| Crystal | Space group | Functional | Result | experimental value |
|---|---|---|---|---|
| manganese(II) selenite | Cc | r²SCAN+U | formation energy per atom -1.4 eV atom⁻¹ | MnSeO3 (amorphous): formation enthalpy = -165.9 kcal/mol, or -1.439 eV/atom (298 K, solution calorimetry) |
| AlFeLa2O6 | P21/c | r²SCAN+U | magnetization M 0.0 μB/atom | - |
| La5S8I15 | Cm | r²SCAN | magnetization M 0.0 μB/atom | - |
| In2PtGd | Cmcm | r²SCAN | maximum local magnetic moment 7.12 μ_B; magnetization 0.95 T; absolute spin polarisation at the Fermi level 34 %; E(lowest non-FM order) − E(FM) 1 meV per magnetic atom | - |
| orthorhombic perovskite CoCaO3 | - | r²SCAN+U | modulus of rigidity 63 GPa; elastic modulus 161 GPa | - |
| zirconium mononitride | P63/mmc | r²SCAN | calculated density 7.23 g cm⁻³; cohesive energy per atom 7.19 eV atom⁻¹; density of states at the Fermi level 0.10 per eV per atom | ZrN (Fm-3m): density = 7.32 g/cm³ (theoretical density); ZrN (NaCl type, Fm-3m): cohesive energy = 7.25 eV per atom |
| InNiPa | F-43m | r²SCAN | magnetization M 0.0 μB/atom | - |
| PbSb2O6-type strontium metaantimonate | - | r²SCAN+rVV10 | V/N 14 Å³/atom | volume = 14.35 Å³/atom (294 K, diffraction) |